orthorhombic Co2Ge (space group Pnma, No. 62) | PBEsol | lattice parameter along the a axis 4.949 angstrom | lattice constant b 3.768 angstrom | unit cell dimension c 7.131 angstrom; vs experiment: a = 5.02, b = 3.82, c = 7.26 Å (orthorhombic Co2Si-type, XRD, on the paper's own axes)
hexagonal Y2ScAlO6 (space group P-6m2, No. 187) | PBEsol | calculated minimum vertical band gap 3.096 eV